{"compound": "Zr3Mo4", "space_group": "#139", "method": "DFT (r2SCAN)", "atomic volume [Å^3/atom]": 18.4}
{"compound": "FrLaHgSe3", "space_group": "#63", "method": "r2SCAN+rVV10", "atomic volume [Å^3/atom]": 33.8}
{"compound": "Nd2NiO4", "space_group": "#139", "method": "r2SCAN+U", "atomic volume [Å^3/atom]": 12.9, "measured": "volume = 12.96 Å³/atom (diffraction)"}
{"compound": "Rb2KInBr6", "space_group": "#14", "method": "r2SCAN+rVV10", "atomic volume [Å^3/atom]": 35.2}
{"compound": "Cs4LiPu3O12", "space_group": "#42", "method": "DFT (r2SCAN)", "atomic volume [Å^3/atom]": 17.4}
{"compound": "AlAs", "space_group": "#136", "method": "DFT (r2SCAN)", "atomic volume [Å^3/atom]": 24.0, "measured": "AlAs (F-43m): volume = 22.67 Å³/atom (diffraction)"}
{"compound": "Ba4Ni3C5", "space_group": "#12", "method": "DFT (r2SCAN)", "atomic volume [Å^3/atom]": 20.1}
{"compound": "CaZrPt2Ga2", "space_group": "#164", "method": "DFT (r2SCAN)", "atomic volume [Å^3/atom]": 19.5}
{"compound": "V5WMn4", "space_group": "P4/mmm", "method": "DFT (r2SCAN)", "atomic volume [Å^3/atom]": 13.5}
{"compound": "Sc7HfZr4", "space_group": "#10", "method": "DFT (r2SCAN)", "atomic volume [Å^3/atom]": 23.5}
{"compound": "Sr2Cu3Ga4Ge", "space_group": "P-4m2", "method": "DFT (r2SCAN)", "atomic volume [Å^3/atom]": 19.1}
{"compound": "KLiPb2Br6", "space_group": "#146", "method": "r2SCAN+rVV10", "atomic volume [Å^3/atom]": 33.3}